First-principles data

Calculations on S in P3221 ([1-100]–[11-20] shear strain: +3.6%) with rVV10 yield a calculated band-gap energy of 1.7 eV. Measurements on unstrained S (native sulfur, Fddd) find a band gap of 2.6 eV (approximate).

With HSE06 hybrid DFT, we obtain for Y2O3 in C2/m a calculated band-gap energy of 5.8 eV. Measurements on Y2O3 (cubic, Ia-3) find a band gap of 5.6 eV.

With mBJ, we obtain for Rb2Li2SeTe in P4mm a calculated band-gap energy of 3.9 eV.

With MS1, we obtain for NiAgCu3 in Imm2 (+3% biaxial strain in the (001) plane) a calculated band-gap energy of 0.0 eV.

Calculations on BaMgSe2 in Cmcm (on the lattice of BaMgS2) with HSE06 hybrid DFT yield a calculated band-gap energy of 2.6 eV.

Calculations on WH in P63/mmc (under biaxial strain of -4.5% in the (0001) plane, other dimensions fixed) with LAK yield a calculated band-gap energy of 0.0 eV.

With mBJ, we obtain for Si4C3Ge in I-42m (uniaxial strain ε = -0.8% along [001]) a calculated band-gap energy of 0.8 eV.

Calculations on HfTi3Si2C6 in P3m1 (biaxially strained by -1.5% in the (0001) plane) with DD-PBE0 yield a calculated band-gap energy of 0.9 eV.

With PBEsol+DMFT, we obtain for YFeB in P4/nmm a calculated band-gap energy of 0.0 eV.

Calculations on BaPt3 in R-3m with SOGGA11 yield a calculated band-gap energy of 0.0 eV.

Calculations on Zn7Se4S2Te in Cm ([001]–[010] shear strain: +1.8%) with HSE12s yield a calculated band-gap energy of 2.0 eV.

With HSE06 hybrid DFT, we obtain for SrGa3Si in I4mm (fixed SrAl3Si cell) a calculated band-gap energy of 0.0 eV.

Calculations on YLu3Sb2S2 in Cm with r2SCAN meta-GGA yield a calculated band-gap energy of 0.0 eV.

With HSE06 hybrid DFT, we obtain for GaNbO4 in I-4 a calculated band-gap energy of 6.6 eV.

Calculations on Sc2ZnAl in Pmma with MS2 yield a calculated band-gap energy of 0.0 eV.

With HSE06 hybrid DFT, we obtain for Sn2S3 in C2/m a calculated band-gap energy of 0.7 eV. Measurements on Sn2S3 (Pnma) find a band gap of 1.15 eV (powder, optical measurement).

With r2SCANh+SOC, we obtain for SrPtTeO6 in P312 (under biaxial strain of -4.5% in the (0001) plane, other dimensions fixed) a calculated band-gap energy of 4.2 eV.

With r2SCAN+rVV10, we obtain for Fe2NiB2 in P2/m a calculated band-gap energy of 0.0 eV.

Calculations on HgSbAs in P3m1 with HSE06 hybrid DFT yield a calculated band-gap energy of 0.0 eV.

With vdW-DF-cx, we obtain for AuNbF6 in Fm-3m a calculated band-gap energy of 2.0 eV.

With HSE06 hybrid DFT, we obtain for VMo in Cmmm (on the lattice of VAl) a calculated band-gap energy of 0.0 eV.

Calculations on CuIr2 in P-3m1 with DFT-LDA yield a calculated band-gap energy of 0.0 eV.

With HSE06 hybrid DFT, we obtain for ordered BaS0.5Te0.5 in P4/mmm a calculated band-gap energy of 2.6 eV.

With HSE06 hybrid DFT, we obtain for Mg2In in Pmmn a calculated band-gap energy of 0.0 eV. In experiments on Mg2In (P-62m), the band gap is 0 eV (a metal, no gap).

Calculations on Zr2CS MAX phase in P63/mmc (biaxially strained by +1.5% in the (10-10) plane) with HSE03 yield a calculated band-gap energy of 0.0 eV. In experiments on unstrained Zr2CS (211 MAX phase, hexagonal, P63/mmc), the band gap is 0 eV (metallic, no gap).

Calculations on HfSnS4 in C2/m with r2SCAN+D3(BJ) yield a calculated band-gap energy of 0.4 eV.

Calculations on VS2 in R-3m (on the lattice of NbS2) with HSE06 hybrid DFT (remark: doubtful) yield a calculated band-gap energy of 0.5 eV.

With HSE06 hybrid DFT, we obtain for WMo2Cr in F-43m (biaxially strained by -0.75% in the (001) plane) a calculated band-gap energy of 0.0 eV.

Calculations on rhombohedral Ba2BiTaO6 (P = 5 GPa) with DFT (PBEsol) yield a calculated band-gap energy of 2.4 eV. Measurements on Ba2BiTaO6 (R-3) find a band gap of 3.2 eV (film, 40 nm, optical absorption).

Calculations on BaAg2Si2 in I4/mmm (biaxially strained by +2% in the (110) plane) with HSE06 hybrid DFT yield a calculated band-gap energy of 0.0 eV.

Calculations on BaLaPd2P2 in P-3m1 (P = 1.5 GPa) with r2SCAN meta-GGA yield a calculated band-gap energy of 0.0 eV.

With DD-r2SCANH, we obtain for Ba2SrCaO4 in P2/m ([100]–[010] shear strain: +1.8%) a calculated band-gap energy of 4.8 eV.